{"compound": "beta-cristobalite-type GeO2", "space_group": "I-42d", "method": "r2SCAN+D3(BJ)", "computed lowest direct bandgap [eV]": 4.770, "observed": "GeO2 (rutile, P42/mnm): band gap = 4.68 eV"}
{"compound": "Ga3PBi2", "space_group": "I-4m2, tetragonal", "method": "MACE-MPA-0 (machine-learned potential)", "ΔH_f [eV/atom]": -0.07}
{"compound": "NbC", "space_group": "Pm-3m", "method": "PET-OMat-S (machine-learned potential)", "volume per atom [Å³ per atom]": 13.9, "observed": "NbC (Fm-3m): volume = 11.16 Å³/atom (diffraction)"}
{"compound": "TaVSi2", "space_group": "P-6m2, hexagonal", "method": "DFT-PBEsol", "mean Fermi speed [10⁵ m/s]": 2.842, "ħω_p (directional average) [eV]": 3.588, "intraband plasma frequency ω_p (E ∥ ab) [eV]": 3.138, "bare c-axis plasma frequency ω_p,c [eV]": 4.352, "directionally averaged resistivity–mean free path product [10⁻¹⁶ Ω m²]": 14.14, "basal-plane resistivity scaling figure of merit (ρ_0λ) [10⁻¹⁶ Ω m²]": 17.76}
{"compound": "TiSi3Ru4", "space_group": "Im-3m, cubic", "method": "DFT-PBEsol", "bulk elastic modulus [GPa]": 277}
{"compound": "Be", "space_group": "P63/mmc", "method": "DFT (LDA)", "electronic DOS in a window of about ±0.4 eV centered on the Fermi energy [states/eV per atom]": 0.059}
{"compound": "cubic BAs", "space_group": "F-43m", "system": "-0.75% uniaxial strain along [110]", "method": "optB88-vdW", "volume per atom [Å³ per atom]": 14.0, "observed": "unstrained BAs (F-43m): volume = 13.63 Å³/atom (diffraction)"}
{"compound": "AlB2-type yttrium diboride", "space_group": "P6/mmm, hexagonal", "system": "at 12 GPa", "method": "PET-OMAD-S (machine-learned potential)", "volume per atom [Å³ per atom]": 11.0, "observed": "YB2 (P6/mmm) at ambient pressure: volume = 12.12 Å³/atom (diffraction)"}
{"compound": "ZnCdBeTe3", "space_group": "P3m1, trigonal", "method": "DFT-PBE", "wavenumber of the lowest-lying optical phonon at the Brillouin zone centre (negative if imaginary) [1/cm]": 32.20}
{"compound": "MgSrO2", "space_group": "P4/mmm, tetragonal", "method": "rigid-ion Morse (force field)", "remark": "doubtful: the cell and its end members may not have kept one structure", "excess enthalpy over a mechanical mixture of Fm-3m SrO and Fm-3m MgO [meV/atom]": 349.5}
{"compound": "yttrium hypocarbide", "space_group": "R-3m, rhombohedral", "system": "+4.5% equibiaxial strain in (0001), other strain components zero", "method": "DFT-PBE", "electronic DOS in a window of about ±0.2 eV centered on the Fermi energy [states/eV per atom]": 1.046, "mean Fermi speed [10⁵ m/s]": 1.902, "total energy per atom referenced to zero strain [meV/atom]": 51.03, "average in-plane stress (σ_xx + σ_yy)/2 (tensile > 0) [GPa]": 7.289}
{"compound": "AgW3", "space_group": "Pm-3m, cubic", "method": "DFT-PBEsol", "room-temperature resistivity [uOhm cm]": 12.3}